CuBC4N4 in P-43m
functional: r²SCAN
a-axis length: 5.386 Å
ρ: 1.897 g/cm³
average distance from each atom to its closest neighbor: 1.273 Å
minimum first-shell coordination distance d_min of C: 1.152 Å
largest C–ligand distance in the first coordination shell: 1.152 Å
experimental value: a = 5.431 Å (X-ray diffraction), density 1.849 g/cm³ (from X-ray cell)

RbBrF in I4/mmm
functional: r²SCAN
a-axis length: 4.040 Å
cell parameter along the c axis: 19.65 Å
ρ: 3.819 g/cm³
average distance from each atom to its closest neighbor: 2.540 Å
average distance d_avg from Rb to the 5 nearest atoms: 2.847 Å